Calculated properties

Crystal  Symmetry  System  Functional  Remark  Result  experiment
cubic Mg2ZnPd(110) surface  Fm-3m, no. 225  slab thickness = 11.4 Å  MACE-MPA-0 (machine-learned potential)  -  surface energy 0.85 J/m2  -
Tl4Ga4Se2TeS5  Pm  -  PET-OMAD-S (machine-learned potential)  -  volume per atom 24.6 Å^3/atom  -
monoclinic InAlPAs  Cc, no. 9  -  HSE06@PBE  -  theoretical Eg^dir 2.018 eV  -
tetragonal ScAlN2(110) surface  P4/mmm, no. 123  slab thickness = 12.9 Å  LDA  doubtful: it includes the strain energy of another functional's geometry  surface energy 1.32 J/m2  -
orthorhombic InAlPSb  Pmm2, no. 25  Cd_Al, on 1 of 8 sublattice sites  PBEsol  -  lattice constant a 4.160 Å; b lattice parameter 4.275 Å; lattice parameter c 6.119 Å; average bond length at the dopant site (4 nearest neighbors) 2.652 Å; per-atom volume change ΔV/V0 0.855 %  -
hexagonal TaSe2 (tantalum diselenide)  P63/mmc, no. 194  2D sheet, 4L  optB86b-vdW  -  density of states N(E) averaged over approximately EF ± 0.2 eV 0.793 states/eV per atom  -
orthorhombic SnGeO4(010) surface  Cmmm, no. 65  slab thickness = 13.1 Å  LDA  doubtful: it includes the strain energy of another functional's geometry  surface energy 1.35 J/m2  -
α-gallium oxide  -  neutral Li_i, calculated in a cell of 40 atoms  PBEsol  -  max. displacement of host atoms 0.281 Å  -
monoclinic HfZrCl8  P2, no. 3  -  PBE+D3(BJ)  -  ε(0) 5.8  -
trigonal Mg3Zn3TeSe5  P31m, no. 157  -  AM05  -  theoretical Eg 1.92 eV  -
trigonal GaAl2P3  P3m1, no. 156  Si_P (next to 1 Al and 3 Ga), with 16.7% silicon  HSE06  -  theoretical E_LUMO − E_HOMO 0.000 eV  -
monoclinic Bi2Sb2Se3Te3  Pm, no. 6  2D sheet, 2L  MACE-MPA-0+D3(BJ) (machine-learned potential)  -  energy of cleavage 0.44 J/m2  -
tetragonal W2NiAl5  P4/mmm, no. 123  neutral V_Al (next to 6 Al, 2 Ni and 4 W), calculated in a cell of 32 atoms  PBEsol  -  maximum local spin moment 0.001 Bohr magnetons  -
hexagonal TaPbSe2  P-6m2, no. 187  -  PBE  -  volume per atom 25.0 Å^3/atom  volume = 23.96 Å³/atom (diffraction)
orthorhombic In2GaAlAsP3  Pmm2, no. 25  -  PBE  -  mean bond length at the P site for 4-fold coordination 2.492 Å  -
schiavinatoite (BNbO4)  -  neutral V_B, calculated in a cell of 36 atoms  PBE  doubtful: the moment doesn't fit the electron count, so bands are partly filled on this k-mesh  net magnetic moment of the simulation cell (spin only) 2.849 Bohr magnetons; maximum local spin moment 0.533 Bohr magnetons  -
rhombohedral GaAlPSb  R3m, no. 160  neutral V_Ga, -2.25% biaxial epitaxial strain on (0001) (ordered-phase indexing), 28-atom simulation cell, elemental phases as reference  r2SCAN  -  formation energy E_f 2.70 eV  -
hexagonal Al2CO (aluminum monoxycarbide)  P-6m2, no. 187  (11-20) surface plane, slab thickness = 6.9 Å  r2SCAN+rVV10  -  EA 2.80 eV  -
monoclinic Ga3P2N  Cc, no. 9  -  PBE  -  volume per atom 17.3 Å^3/atom  -
monoclinic CoNiGeSi  P21, no. 4  -  SevenNet-l3i5 (machine-learned potential)  -  Hill shear modulus 47.79 GPa; Young's modulus E in the Hill approximation 132.4 GPa  -
SiGe7  P-43m  -  PBE  -  density 4.757 g/cm³; average nearest-neighbor distance ⟨dNN⟩ 2.462 Å; lattice constant a 5.721 Å; mean bond length at the Ge site for 4-fold coordination 2.482 Å; mean bond length at the Si site for 4-fold coordination 2.446 Å  -
W2Mo2S5Se3  Cm  sheet, 1 layer  PBE+D3(BJ)  doubtful  E_vac − E_VBM 5.40 eV  -
layered lithium cobalt oxide  R-3m, no. 166  Cr_Co, doped at 1 in 13, biaxially strained by +2% in the (0001) plane  PBE  -  lattice constant a 2.905 Å; lattice parameter c 13.93 Å; average bond length at the dopant site (6 nearest neighbors) 1.996 Å; per-atom volume change ΔV/V0 0.458 %  -
tetragonal Pd4S (tetrapalladium sulfide)  P-421c, no. 114  (100) surface plane, slab thickness = 7.7 Å  r2SCAN  doubtful: it includes the strain energy of another functional's geometry  surface energy 1.36 J/m2  -
MgO (magnesium oxide)  -  slab model of the (001) surface, ~10 Å thick, outermost Mg replaced by Ge  PBEsol  -  average nearest-neighbor distance ⟨dNN⟩ 2.070 Å; out-of-plane distance between the outermost atoms 9.115 Å; separation between a replacement atom and the closest atom in the rest of the thin film 2.160 Å  -
trigonal LiInTe2 (lithium indium telluride)  P3m1, no. 156  (11-20) surface plane, slab thickness = 9.0 Å  PBEsol  -  EA 4.46 eV  -
rhombohedral PbSiGe2  R3m, no. 160  -  PBE  -  density of states N(E) averaged over approximately EF ± 0.4 eV 0.157 states/eV per atom  -
orthorhombic InAl2Sb3(100) surface  Imm2, no. 44  slab thickness = 6.7 Å  r2SCAN  -  surface energy 0.60 J/m2  -
Cs4SnTe3S  R3m  -  r2SCAN  -  theoretical Eg 1.76 eV  -
monoclinic SnGe2SeTe2(010) surface  Cm, no. 8  slab thickness = 8.5 Å  HSE06@PBE  -  theoretical Eg^dir 1.268 eV  -
rhombohedral Bi2Te3 (bismuth telluride)  R-3m, no. 166  2D sheet, 1 layer thick  PBE+D3  -  EA 4.31 eV  Bi2Te3 (R-3m): electron affinity = 5.2 eV
monoclinic InGaAl3As5  Cm, no. 8  -  vdW-DF2  -  ΔHf -0.53 eV per atom  -